Computed values

| compound | symmetry | system | observed | theory | remark | result |
|---|---|---|---|---|---|---|
| LaY₃Ag₂ | P4/mmm | - | - | r²SCAN | - | lattice constant a 3.625 Å; c-axis length 12.69 Å; crystal density 6.185 g/cm3; mean NN distance 3.205 Å |
| CrMn₂Ni | P4/mmm | +1.5% [100] uniaxial strain, lateral dimensions fixed | - | optPBE-vdW | doubtful | magnetization M 1.10 μ_B/atom |
| RuB | P-6m2 | -2% biaxial strain in the (10-10) plane | - | PBEsol+DMFT | - | highest long-lived on-site d-electron moment in the paramagnetic (PM) phase 0.072 μ_B; maximum instantaneous local moment of a d shell 1.503 μ_B; quasiparticle mass enhancement factor m*/mb 1.122 |
| PtPd₂ | P-3m1 | +2% (0001) biaxial strain | - | EAM (force field) | without LO-TO splitting | maximum zone-center phonon frequency (no LO-TO splitting) 195 1/cm |
| B₅P₂As₂Sb | R3m | - | - | HISS | - | atomic volume 13.4 Å3/atom |
| As3PTe6 | Pm | - | - | PET-OMat-S+D3(BJ) (machine-learned potential) | - | atomic volume 26.6 Å3/atom |
| ZnTe | P6₄22 | uniaxially strained by +1.5% along [0001] | unstrained ZnTe (F-43m): volume 28.22 Å³/atom (diffraction) | Stillinger-Weber (force field) | doubtful: it relaxed to a cell whose proportions differ from the given one's by over 8% | atomic volume 26.6 Å3/atom |
| BiGaF₆ | R-3 | +1% (11-20) biaxial strain | - | PBE0+SOC | without LO-TO splitting | maximum zone-center phonon frequency (no LO-TO splitting) 603 1/cm |
| Mo₂IrCuAl₂ | F222 | - | - | LDA | - | density of states within about 0.2 eV of the Fermi energy 0.449 states/eV per atom |
| Sr₃SeTe₂ | P-3m1 | - | - | MS2 | - | atomic volume 35.1 Å3/atom |
| HgZnCdSe₃ | Cc | uniaxially strained by +2% along [010] | - | Stillinger-Weber (force field) | - | minimum optical phonon frequency ω_min at the Γ point (imaginary modes negative) 59.41 1/cm |
| delafossite AgAlO2 | R-3m | +1.6% biaxial strain in the (0001) plane | unstrained AgAlO2 (3-layer polytype, R-3m): band gap 3.2 eV (powder, diffuse reflectance) | r²SCAN0 | - | computed bandgap energy 3.89 eV |
| HfS₂ | C2/m | - | HfS2 (P-3m1): density 6.03 g/cm³ | r²SCAN | - | crystal density 5.949 g/cm3; mean NN distance 2.519 Å; lattice constant a 18.68 Å; b-axis lattice constant 3.678 Å; c-axis length 5.914 Å; β (conventional cell) 90.41 deg |
| Rb₂NaTiOF₅ | I4mm | - | - | GGA-PBEsol | - | Hill shear modulus 25.18 GPa; Hill-averaged Young's modulus 63.19 GPa; second-order elastic constant C11 75.10 GPa; second-order elastic constant C12 27.66 GPa; second-order elastic constant C13 26.78 GPa; second-order elastic constant C33 74.01 GPa |
| BaAu₂BP | I4mm | - | - | HSE06 | - | formation energy -0.28 eV per atom |
| wurtzite-stannite Cu₂CdSiS₄ | - | uniaxially strained by -0.75% along [010] | unstrained Cu2CdSiS4 (Pmn21): optical gap 2.52 eV (at an unstated temperature, by diffuse reflectance spectroscopy) | HSE06 | - | computed minimum direct band gap 2.337 eV |
| TlScF6 | R-3 | - | - | r²SCAN+rVV10 | - | formation energy -3.13 eV per atom |
| Cu₂CdSnS₂Se₂ | Fmm2 | - | - | r²SCAN | - | atomic volume 22.8 Å3/atom |
| W | Pm-3n | - | W (Im-3m): shear modulus 161 GPa (approximate value), Young's modulus 415 GPa (polycrystal, annealed, 99.5 wt% W), Poisson's ratio 0.28 (wire) | PET-OMAD-S (machine-learned potential) | - | Hill shear modulus 133.4 GPa; Hill-averaged Young's modulus 349.4 GPa; second-order elastic constant C11 555.7 GPa; second-order elastic constant C12 180.2 GPa; second-order elastic constant C44 105.8 GPa; Poisson's ratio (Voigt–Reuss–Hill average) 0.309 |
| KHCl₂ | I4/mcm | - | - | HSE06+BSE | - | n_BSE(589 nm) 1.782 |
| LaPtP | P-6m2 | - | - | r²SCAN+SOC | - | density of states within about 0.2 eV of the Fermi energy 0.392 states/eV per atom; average band velocity magnitude at EF 3.177 10⁵ m/s |
| MgO2 | Pnnm | - | - | CAM-B3LYP | - | atomic volume 9.5 Å3/atom |
| PbCdSe₂ | R3m | constrained to the PbHgSe₂ lattice | - | HSE06 | - | computed minimum direct band gap 1.814 eV |
| Ac2SeSCl2 | P-4m2 | - | - | r²SCAN | - | atomic volume 30.4 Å3/atom |